PbClBr (space group Pnma), (110) surface, 5.9 Å film by BLYP => ionization potential 6.47 eV
VIr8, (110) film, about 11 Å thick ({100} on the underlying cubic axes), with Rh for the outermost Ir by GGA-PBEsol => work function 4.95 eV
HfFePd$_6$ intermetallic (space group P4/mmm, tetragonal), neutral Pd-on-Hf antisite ($\mathrm{Pd_{Hf}}$), simulation box of 32 atoms by GGA-PBEsol => density of states within about 0.4 eV of the Fermi level 0.846 states/eV per atom, spin polarisation near the Fermi level -20.26 %, net spin moment of the cell 16.48 μB, largest spin moment on one atom 3.294 μB
Ca2Cu3O5 (space group Cmmm) by MACE-MPA-0 (machine-learned potential) => shear modulus (Hill average) 45.63 GPa, Young's modulus (Hill average) 120.6 GPa, Poisson's ratio (Hill average) 0.321, longitudinal speed of sound in a polycrystal 6.008 km/s, transverse speed of sound in a polycrystal 3.083 km/s, elastic Debye temperature 447.4 K
δ3-molybdenum mononitride, substitutional K on the Mo site ($\mathrm{K_{Mo}}$) (site 2 of 2), 1 of 16 replaced by r²SCAN => lattice constant a 5.838 Å, lattice constant c 5.627 Å, mean distance from the doped site to its 6 nearest neighbours 2.358 Å, change in volume per atom 3.111 %
Li$_8$Rh$_4$AlGa$_3$ intermetallic (space group P$\bar{4}$3m, cubic), substitutional Cd on the Ga site ($\mathrm{Cd_{Ga}}$), 1 of 6 replaced by SCAN (remark: doubtful: it includes the strain energy of another functional's geometry) => substitution energy 1.23 eV
MgZn2O3 (space group Pm) by HLE16 => calculated widest gap near the Fermi level 3.535 eV, calculated gap between filled and empty levels 3.535 eV [measured: MgZn2O3 (alloy, P63mc): band gap 3.99 eV (film, optical transmission)]
LaAl3Ge2 (space group P63/mmc) by HSE => density of states within about 0.4 eV of the Fermi level 0.328 states/eV per atom
yttrium scandium arsenide (Y$_4$ScAs$_5$) (space group I4/m, tetragonal), (100)-oriented surface, 9.0 Å slab by BLYP (remark: doubtful: the gap is so narrow that the bands may be crossed or inverted) => calculated band gap 0.09 eV
Cs3PdH5 (space group P4/mbm), neutral H vacancy (1-fold site), 36-atom cell, from the pure elements by r²SCAN => formation energy 1.17 eV
Pd$_2$AuSn intermetallic (space group P4/mmm, tetragonal), neutral Au-site vacancy ($\mathrm{V_{Au}}$), vs. pure elements, 32 atoms/cell by BEEF-vdW (remark: doubtful: it includes the strain energy of another functional's geometry) => formation energy 0.17 eV
orthorhombic CaHfO3 (space group Pnma), neutral Hf vacancy, 40-atom cell by r2SCAN+D3(BJ)-ATM => net spin moment of the cell 4 μB, largest spin moment on one atom 0.715 μB
In$_2$Ga$_2$As$_3$Sb (space group Pmm2, orthorhombic), neutral Ga-site vacancy ($\mathrm{V_{Ga}}$) (next to 4 As), simulation box of 32 atoms by r2SCAN+D3(BJ)-ATM => calculated widest gap near the Fermi level 0.332 eV, calculated gap between filled and empty levels 0.000 eV
MgSc2Fe (space group P4/mmm), (110) surface, 4.4 Å film by MS1 => magnetic moment 0.31 μB/atom
La2AgAl7 (space group P4mm), neutral Ag vacancy, 40-atom cell, from the pure elements by PET-OMAD-S (machine-learned potential) => formation energy 1.03 eV
sodium indium chloride (Na$_3$InCl$_6$) (space group R3, rhombohedral), substitutional Hg on the Na site ($\mathrm{Hg_{Na}}$) (site 3 of 3), 1 of 9 replaced by PBEsol+D3(BJ) (remark: doubtful: it includes the strain energy of another functional's geometry) => substitution energy 4.02 eV
Fe2PtPdNi2 (space group P4/mmm), (101) surface, 10.2 Å film by LDA => density of states within about 0.2 eV of the Fermi level 1.123 states/eV per atom, spin polarisation near the Fermi level -65.66 %, largest spin moment on one atom 3.071 μB
Li$_3$In$_2$ intermetallic (space group R$\bar{3}$m, rhombohedral), (10$\bar{1}$1)-oriented surface, 11.7 Å slab by WC => density of states within about 0.2 eV of the Fermi level 0.317 states/eV per atom
SnGe3Si10 (space group R3m), neutral Sn-on-Si antisite (site 9 of 10), 42-atom cell, from the pure elements by r²SCAN => formation energy 0.36 eV
LaNiO$_6$I (space group P312, trigonal), (11$\bar{2}$0)-oriented surface, 5.2 Å slab by SOGGA => work function 5.85 eV
silver tetrathiophosphate (space group Pmn2$_1$, orthorhombic), substitutional C on the P site ($\mathrm{C_{P}}$), 1 of 4 replaced by HSE => calculated widest gap near the Fermi level 2.095 eV, calculated gap between filled and empty levels 0.000 eV [measured: undoped Ag3PS4 (Pmn21): optical gap 2.43 eV (at room temperature, by diffuse reflectance)]
La$_4$Se$_7$S (space group P1, triclinic) by MS1 => calculated band gap 0.50 eV
calcium tin oxide (Ca$_6$SnO$_8$) (space group Fm$\bar{3}$m, cubic), substitutional S on the O site ($\mathrm{S_{O}}$) (6-fold site), 1 of 16 replaced by r2SCAN+D3(BJ) (remark: doubtful: it includes the strain energy of another functional's geometry) => substitution energy 3.65 eV
Sc4IrBi2 (space group I4/mcm, #140) by MACE-MPA-0 (machine-learned potential) => volume 24.7 Å³/atom